| crystal | symmetry | system | functional | remark | volume [Å³ per atom] | observed |
|---|---|---|---|---|---|---|
| cadmium hafnate | Cmcm | - | r2SCAN+D3(BJ) | - | 12.1 | - |
| TaNiSi | F-43m | - | HSE | - | 14.8 | - |
| NaAgO2 | C2/c | - | HSEsol+SOC | - | 14.7 | - |
| In3Ga2P4Sb | R3m | biaxially strained by +1.6% in the (0001) plane | HSE | - | 25.8 | - |
| platinum ditelluride | P-3m1 | biaxially strained by -0.8% in the (0001) plane | SevenNet-0 (machine-learned potential) | - | 26.3 | unstrained PtTe2 (P-3m1): volume = 24.43 Å³/atom (diffraction) |
| NbAgCu4 | F-43m | - | r²SCAN | - | 13.3 | - |
| Hg2Br3I | Pmm2 | - | rVV10 | - | 35.2 | - |
| V3Mo2 | R-3m | uniaxially strained by -2.25% along [0001] | TM | doubtful: the cell isn't fully relaxed | 14.1 | - |
| TaAgAl | I4mm | - | r2SCAN+D3(BJ) | - | 16.3 | - |
| GdGa3O6 | C2/m | - | SevenNet-0 (machine-learned potential) | - | 12.9 | - |
| Mo5As2P3 | P-6m2 | - | GGA-PBEsol | - | 14.8 | - |
| Zn2SnTe2Se2 | P2 | - | HISS | - | 28.7 | - |
| ZrNbZn6 | P4/mmm | - | PET-OMat-S (machine-learned potential) | - | 16.1 | - |
| hafnium zirconate | I-4m2 | under an applied pressure of 5 GPa | r²SCAN | - | 13.8 | - |
| In2Al2P3As | R3m | - | PET-OMAD-S (machine-learned potential) | - | 23.5 | - |
| dititanium nitride | P-3m1 | - | r²SCAN | - | 12.3 | Ti2N (I41/amd): volume = 12.58 Å³/atom (diffraction) |
| Sr2Ir2AlSi | P4mm | -4.5% biaxial strain in the (001) plane | HSE | - | 24.0 | - |
| Ti3Ru4Cu | Pmmm | - | MACE-MPA-0 (machine-learned potential) | - | 14.2 | - |
| CuCOBr | Pmn2_1 | - | rVV10 | - | 20.0 | - |
| Sc2HfTe4 | Cmmm | - | PET-OMat-S (machine-learned potential) | - | 28.1 | - |
| TiAl3-type Pd3In | - | biaxially strained by -1% in the (110) plane | LDA | - | 15.2 | - |
| ZrAgAu | I4mm | - | r²SCAN | - | 18.8 | - |
| In4AlP2Sb3 | R3m | - | r2SCAN+rVV10 | - | 29.7 | - |
| anhydrite II (calcium sulphate) | - | - | PET-OMat-S (machine-learned potential) | - | 13.2 | volume = 12.76 Å³/atom (diffraction) |
| KAlSi | P-6m2 | - | PET-MAD-S 1.6 (machine-learned potential) | - | 27.9 | - |
| L12 Ni3Sn | - | biaxially strained by +3% in the (001) plane | vdW-DF-cx | - | 12.9 | unstrained Ni3Sn (Pm-3m): volume = 13.03 Å³/atom (diffraction) |
| Cs5AuSOSe | P4mm | - | SevenNet-0 (machine-learned potential) | - | 45.5 | - |
| BiSO3F | P2_1/m | - | WC | - | 17.5 | - |
| BaAuZnGe2 | I4mm | - | MACE-MPA-0 (machine-learned potential) | - | 23.2 | - |
| ZrRu4Si3 | P4/mmm | - | GGA-PBEsol | - | 13.4 | - |
| Ba2SH2 | P-3m1 | - | r2SCAN+D3(BJ) | - | 25.5 | - |
| zinc gallium oxide spinel | - | under an applied pressure of 6 GPa | GFN1-xTB (tight binding) | - | 11.0 | - |